DFT results

Calculations on a chalcopyrite SnBeAs₂(110) slab (15.8 Å thick layer) with HSE06+D3(BJ) yield a calculated minimum direct band gap of 1.344 eV.
Calculations on a 2D form of alpha-germanium selenide (1-layer-thick film) with HSE06@PBE yield a calculated minimum direct band gap of 1.606 eV. In the lab, GeSe (Pnma) shows a smallest direct gap of 1.52 eV (nanostructure, 4 layers, diffuse reflectance).
Calculations on the (11-20) surface of Ge3Si (R3m) (12.0 Å film, hydrogen-capped) with HSE06@PBE yield a calculated minimum direct band gap of 1.499 eV.
Calculations on the (001) surface of monoclinic InGaO3 (C2/m) (5.9 Å film) with DFT (PBEsol) yield a calculated minimum direct band gap of 0.796 eV. Experimentally, bulk InGaO3 (β-Ga2O3 type, C2/m) has a band gap of 3.3 eV (approximate).
Calculations on a silver diphosphide(001) slab (P2₁/c) (7.1 Å thick layer) with DFT (PBEsol) (remark: doubtful: the gap is so narrow that the bands may be crossed or inverted) yield a calculated minimum direct band gap of 0.263 eV.
Calculations on the (110) surface of stishovite (SiO2) (P42/mnm) (6.0 Å film) with DFT (PBE) yield a calculated minimum direct band gap of 4.143 eV. In the lab, bulk SiO2 (P42/mnm) shows an optical gap of 8.75 eV (single crystal, 290 K, optical absorption threshold).
Calculations on an Al₃In₂P₅(100) slab (Imm2) (8.0 Å thick layer) with DFT (PBEsol) yield a calculated minimum direct band gap of 1.357 eV.
Calculations on GeSb₂SeTe₃ (R3m) with HSE03 (remark: doubtful: the step to a band edge, which was taken from another method's bands, may not hold here) yield a calculated minimum direct band gap of 0.193 eV.
Calculations on ZrO2 (Pca21) with HSE06@PBE yield a calculated minimum direct band gap of 6.051 eV. Experimentally, ZrO2 (monoclinic, P21/c) has a smallest direct gap of 5.3 eV (electron energy loss spectroscopy).
Calculations on a 2D form of boron phosphide (P6₃/mmc) (layer count 2) with rVV10 yield a calculated minimum direct band gap of 0.523 eV. In the lab, BP (F-43m) shows a smallest direct gap of 4.25 eV (film, photo- and electroreflectance).
With LAK, we obtain for wurtzite InN (P63mc) a calculated minimum direct band gap of 0.428 eV. Experiment gives InN (P63mc) a band gap of 0.7 eV (photoluminescence).
With revPBE, we obtain for Ruddlesden-Popper barium orthostannate a calculated minimum direct band gap of 3.171 eV.
With DFT (PBEsol), we obtain for a monoclinic hafnia(010) slab (10.3 Å thick layer) a calculated minimum direct band gap of 1.970 eV. As measured, bulk HfO2 (monoclinic, P21/c) has a smallest direct gap of 5.61 eV (powder, 300 K, diffuse reflectance).
With PBE+D3(BJ), we obtain for a Zn₂MgO₃(112̄0) slab (P3m1) (6.5 Å thick layer) a calculated minimum direct band gap of 1.826 eV. Experiment gives Zn2MgO3 (alloy, P63mc) a band gap of 3.99 eV (film, optical transmission).
With DFT (PBE), we obtain for a ScInNP(112̄0) slab (R3m) (5.6 Å thick layer) a calculated minimum direct band gap of 1.131 eV.
Calculations on a Sn₂Ge₃Se₂Te₃(010) slab (Cm) (8.3 Å thick layer) with DFT (PBEsol) (remark: doubtful) yield a calculated minimum direct band gap of 0.535 eV.